gamma-CuMoO4: theory against experiment

Volume. Calculations give 12.74 Å³/atom with r²SCAN, 13.11 Å³/atom with HSE and 12.79 Å³/atom with r2SCAN+U. Measurements give 12.68 Å³/atom (diffraction).